| Formula | Space group | Case | Functional | Result | lab value |
|---|---|---|---|---|---|
| AuBiTe2 | P3m1 | - | DFT-PBE | volume per atom 38.1 Å³ per atom | - |
| Hf4Co7Ge6 | Im-3m | - | DFT-PBEsol | volume per atom 13.6 Å³ per atom | - |
| Sb2Se3 (antimony triselenide) | Pnma | - | PBE+D3(BJ) | crystallographic density Dx 6.057 g/cm³; average nearest-neighbor distance ⟨dNN⟩ 2.692 Å; a-axis length 11.68 Å; unit cell dimension b 3.989 Å; c-axis lattice parameter 11.31 Å; avg. 1NN shell distance (Se site) 2.882 Å | density = 5.8 g/cm³ (orthorhombic), a = 11.775, b = 3.975, c = 11.626 Å (orthorhombic, 300 K, Pnma setting, powder XRD, on the paper's own axes) |
| SnSSe | P-6m2 | in the unit cell of MoSSe | DFT-PBE | calculated band gap 0.00 eV | SnSSe (alloy, P-3m1): band gap = 1.59 eV (nanostructure, diffuse reflectance) |
| Ba2CaWO6 (barium calcium tungstate) | I4/m | - | DFT-PBEsol | a-axis length 5.886 Å; c-axis lattice parameter 8.429 Å; crystallographic density Dx 6.761 g/cm³; average nearest-neighbor distance ⟨dNN⟩ 2.130 Å | a = 5.937, c = 8.402 Å (diffraction) |
| B2 rubidium bromide | - | +1.5% [110] uniaxial strain | GW (G0W0@PBE) | calculated direct band gap 6.614 eV | unstrained RbBr (rock salt, Fm-3m): band gap = 7.2 eV (mostly low-temperature values) |
| ZrNb2MoN4 | P-3m1 | (11-20) in-plane biaxial strain of +2% | DFT (LDA) | near-Fermi-level density of states (DOS, window half-width ≈ 0.2 eV) 0.359 states/eV per atom | - |
| NaBiZr2O6 | R3 | +2% biaxial strain in the (10-10) plane | DFT-PBEsol | total (electronic + ionic) dielectric constant 35.6 | - |
| beta-quartz silica | - | pressurized to 9 GPa | CHGNet 0.3.0 (machine-learned potential) | enthalpy difference with respect to the P3121 structure 85.15 meV/atom | - |
| Hf2ZrGeS8 | R3m | - | DFT-PBEsol | near-Fermi-level density of states (DOS, window half-width ≈ 0.4 eV) 0.366 states/eV per atom | - |
| SnO2 (tin dioxide) | P3_221 | - | MS2 | volume per atom 16.6 Å³ per atom | SnO2 (P42/mnm): volume = 11.92 Å³/atom (diffraction) |
| TaMoW2CN3 | P3m1 | - | SevenNet-l3i5 (machine-learned potential) | volume per atom 10.5 Å³ per atom | - |